DFT results

Crystal  Symmetry  Case  Functional  Remark  Result  experiment
MgHg3Te4  P-43m  -  DFT-PBEsol  -  bulk modulus 40 GPa  -
lutetium pyrosilicate  P2_1/c  -  r2SCAN+D3(BJ)  doubtful: it includes the strain energy of another functional's geometry  formation energy -3.52 eV/atom  -
aluminium phosphate  P2_1  +2.4% (001) biaxial strain  HISS  -  volume 16.8 Å³/atom  unstrained AlPO4 (P3121): volume = 12.89 Å³/atom (diffraction)
HfGe5N8  I-4  -  r2SCAN+D3(BJ)  doubtful: the cell and its end members may not have kept one structure  energy of mixing from Hf3N4 and Ge3N4 in the I-43d structure 85.04 meV/atom  -
CoNi8  I4/mmm  -  DFT (r2SCAN)  without LO-TO splitting  highest zone-center phonon 280 cm-1  -
Y3ZrN4  Cmmm  -  DFT (r2SCAN)  -  lattice constant a 6.807 Å; lattice constant b 9.598 Å; lattice constant c 3.388 Å; density 6.211 g/cm³; mean distance to the nearest neighbour 2.362 Å  -
ScPt2Si2  I4/mmm  -  hybrid DFT (HSE06)  -  density of states within about 0.2 eV of the Fermi level 0.368 states/eV per atom  -
CdAlGaSe2Te2  C2  -  DFT (r2SCAN)  -  formation energy -0.68 eV/atom  -